We ran r2SCAN on La2InGa3Al4 in Amm2, no. 38 and found that its volume is 21.3 Å³/atom.
We ran r2SCAN on ZrTi2Si2 in P4/mbm, no. 127 and found that its volume is 16.3 Å³/atom.
When TiRu2RhAl2 in Cmmm, no. 65 (-1.2% [010] uniaxial strain) is calculated with HSE06, the volume is 13.4 Å³/atom.
We ran rev-vdW-DF2 on In3SbTe2 in Immm, no. 71 (under 2 GPa) and found that its volume is 29.1 Å³/atom.
We ran PBEsol on Sc6O in P-31m, no. 162 and found that its volume is 20.1 Å³/atom.
When TaMnIrAl in F-43m, no. 216 (+0.75% [111] uniaxial strain) is calculated with r2SCAN, the volume is 14.1 Å³/atom.
When ordered Ge0.25Si0.75 in Cmcm, no. 63 is calculated with MS2, the volume is 20.7 Å³/atom.
We ran GAM on MgPdCuGe in F-43m, no. 216 and found that its volume is 15.3 Å³/atom.
When NaIn3 in I4/mmm, no. 139 is calculated with r2SCAN, the volume is 25.2 Å³/atom.
When CuNiGe3O8 in Cm, no. 8 (biaxially strained by -0.75% in the (100) plane) is calculated with PET-OMat-S (machine-learned potential), the volume is 10.6 Å³/atom.
When TiNbAlN in P-6m2 is calculated with r2SCAN, the volume is 13.6 Å³/atom.
When TaO (Fm-3m) at ambient pressure is measured, the volume is 10.81 Å³/atom (diffraction). We ran HSE06 on TaO in R-3m, no. 166 (under 16 GPa) and found that its volume is 10.3 Å³/atom.
We ran PBEsol on CsTlTeSe4 in Cm, no. 8 and found that its volume is 31.3 Å³/atom.
Measurements on unstrained BaCu4As2 (R-3m) find a volume of 18.09 Å³/atom (diffraction). We ran HSE12s+SOC on BaCu4As2 in Cmmm (+1.2% biaxial strain in the (100) plane) and found that its volume is 19.5 Å³/atom.
When BeHg3S2Se2 in Fmm2, no. 42 (biaxially strained by +1% in the (001) plane) is calculated with SevenNet-0+D3(BJ) (machine-learned potential), the volume is 23.9 Å³/atom.
We ran OFR2 on Rb2P3N3 in Fmmm, no. 69 and found that its volume is 24.1 Å³/atom.
We ran r2SCAN on HfZrRuZn in I4/mmm and found that its volume is 17.6 Å³/atom.
We ran r2SCAN on CuSbS in Pnma, no. 62 and found that its volume is 22.5 Å³/atom.
When 1T-HfSe2 in P-3m1, no. 164 (-1.6% [11-20] uniaxial strain) is calculated with r2SCAN+rVV10, the volume is 24.9 Å³/atom.
We ran BEEF-vdW on CdCu2SiSe4 in I-42m, no. 121 and found that its volume is 23.7 Å³/atom.
We ran r2SCAN+D3(BJ) on Ta2Nb7 in C2/m and found that its volume is 17.7 Å³/atom.
When AgBi3S6 in P-1, no. 2 is calculated with vdW-DF3-opt1, the volume is 24.1 Å³/atom.
We ran r2SCAN on ZnCd3SSe2Te in Cm, no. 8 (+3% [010] uniaxial strain) and found that its volume is 27.9 Å³/atom.
We ran r2SCAN+D4 on ordered Mg0.5Zn0.5Te in P-4m2, no. 115 (biaxially strained by -1.5% in the (001) plane) and found that its volume is 30.3 Å³/atom.
When AuInSb2 in P4/mmm, no. 123 is calculated with MS2, the volume is 24.0 Å³/atom.
When rhombohedral Ni3C (biaxially strained by +2.4% in the (0001) plane) is calculated with HSE06, the volume is 9.7 Å³/atom.
We ran PBEsol on AlBAs2 in R3m, no. 160 (under 10 GPa) and found that its volume is 16.4 Å³/atom.
When CuAl3 in Pm-3n, no. 223 is calculated with SevenNet-0 (machine-learned potential), the volume is 15.7 Å³/atom.
We ran r2SCAN on Mg3ZnO4 in P3m1 (-0.75% biaxial strain in the (0001) plane) and found that its volume is 11.7 Å³/atom.
We ran PBEsol on ZrMoN in P4/nmm, no. 129 and found that its volume is 13.2 Å³/atom.
Experiment gives unstrained AgInO2 (R-3m) a volume of 14.63 Å³/atom (diffraction). We ran PET-OMat-S+D3(BJ) (machine-learned potential) on delafossite AgInO2 in R-3m (-1% uniaxial strain along [11-20]) and found that its volume is 14.9 Å³/atom.
We ran r2SCAN on Ba2Mn2FeCoP4 in C222 (at 9 GPa) and found that its volume is 16.6 Å³/atom.